First-principles data

Task: estimate the HSE06 result for rhombohedral Cd₄Hg₃S₆Se in No. 160.
Answer: calculated Eg^dir 0.937 eV

Task: estimate the HSE06 result for monoclinic SrMg₃SnN₄ in No. 8.
Answer: calculated Eg^dir 2.075 eV

Task: estimate the SCAN result for cubic Rb₂CuRhF₆ in No. 225.
Answer: calculated Eg^dir 1.158 eV

Task: estimate the DD-RSH-CAM result for monoclinic Ge₂H₁₂B₂N₂ in No. 14.
Answer: calculated Eg^dir 6.632 eV

Q: What does GW (G0W0@HSE06) give for monoclinic Sr₂Bi₂O₇ in No. 12?
A: The calculated Eg^dir is 3.713 eV.

Q: What does HSE06 give for orthorhombic BaPb₂Te₂Se in No. 71?
A: The calculated Eg^dir is 1.857 eV.

Q: What does HSE06 give for rhombohedral ZnGeSe₃ in No. 148?
A: The calculated Eg^dir is 0.860 eV.

Q: What does HSE06 give for scheelite-type lead tungstate in No. 88?
A: The calculated Eg^dir is 4.638 eV.
Measurements on PbWO4 (I41/a) find an optical gap of 3.8 eV (Urbach fit of room-temperature absorption edge).

Q: What does B3PW91 give for BaSrSnS4 in I4mm?
A: The calculated Eg^dir is 1.996 eV.

Q: What does N12-SX give for Ga2InPAs2 in P3m1 (-1.5% biaxial strain in the (0001) plane)?
A: The calculated Eg^dir is 1.165 eV.

Q: What does DD-PBE0 give for orthorhombic BaSrRhH₅ in No. 44 (under uniaxial strain of -1.2% in the [100] direction)?
A: The calculated Eg^dir is 1.161 eV.

Q: What does evGW@r2SCAN give for orthorhombic SrLaAgS₂Se in No. 63?
A: The calculated Eg^dir is 3.447 eV.

Task: estimate the HSE06 result for cubic lithium orthotantalate (Li₃TaO₄) in No. 217.
Answer: calculated Eg^dir 6.139 eV, Hill shear modulus 66.84 GPa, Young's modulus (Voigt–Reuss–Hill average) 165.6 GPa, elastic stiffness c11 160.8 GPa, elastic stiffness c12 78.25 GPa and elastic stiffness c44 92.36 GPa
As measured, Li3TaO4 (alloy, Fm-3m) has a smallest direct gap of 4.95 eV (diffuse reflectance).

Q: What does PBEsol0 give for rhombohedral ordered Cd₀.₅Zn₀.₅Se₀.₅Te₀.₅ in No. 160 (with the lattice vectors of MgZnSeTe)?
A: The calculated Eg^dir is 1.452 eV.

Task: estimate the HSE06 result for monoclinic C₆H₁₈Br₂N₂Pd in No. 12 (with the lattice vectors of C₆H₁₈Cl₂N₂Pd).
Answer: calculated Eg^dir 3.541 eV

Q: What does r2SCAN+rVV10 give for cubic La₂Pd₂O₇ in No. 227?
A: The calculated Eg^dir is 1.241 eV.

Task: estimate the HSE06 result for monoclinic Y₂ZnPtO₆ in No. 12.
Answer: calculated Eg^dir 3.608 eV and hole conductivity effective mass (directional harmonic mean) 1.592 m₀

Q: What does r²SCAN give for a sheet of Al2Si2P3Br3?
A: The calculated Eg^dir is 2.888 eV.

Q: What does HSE06 give for orthorhombic ordered Hf₀.₅Ti₀.₅O₂ in No. 65?
A: The calculated Eg^dir is 3.908 eV, the Hill shear modulus is 119.8 GPa, the Young's modulus (Voigt–Reuss–Hill average) is 308.1 GPa, the Poisson's ratio from the Hill-averaged bulk and shear moduli is 0.286, the longitudinal wave velocity of the polycrystalline aggregate is 7.507 km/s and the aggregate shear-wave velocity VS is 4.109 km/s.

Task: estimate the r2SCAN0 result for wurtzite magnesium telluride in No. 186 (-4.5% strain along the [112̄0] axis, no transverse cell relaxation).
Answer: calculated Eg^dir 4.452 eV, E(ε) − E(0) 13.30 meV/atom and uniaxial tensile stress (negative in compression) -2.897 GPa
Experimentally, unstrained MgTe (β, wurtzite, P63mc) has a band gap of 3.49 eV (direct).

Q: What does r2SCAN0 give for tetragonal BeRuSi in No. 107?
A: The calculated Eg^dir is 2.270 eV.

Q: What does GGA-PBEsol give for hexagonal barium platinate (BaPtO₃) in No. 194 (with the lattice vectors of BaNiO₃) (remark: doubtful: the gap is so narrow that the bands may be crossed or inverted)?
A: The calculated Eg^dir is 0.090 eV.

Q: What does GGA-PBEsol give for rhombohedral Y₃Sc₃Al₂N₈ in No. 160 (+1.5% strain along the [11̄00] axis, no transverse cell relaxation) (remark: doubtful: the gap is so narrow that the bands may be crossed or inverted)?
A: The calculated Eg^dir is 0.762 eV.

Q: What does HSE06 give for monoclinic ordered In₀.₈Ga₀.₂Sb₀.₄As₀.₆ in No. 8 (biaxial ε∥ = +0.5%, (100) plane)?
A: The calculated Eg^dir is 0.174 eV.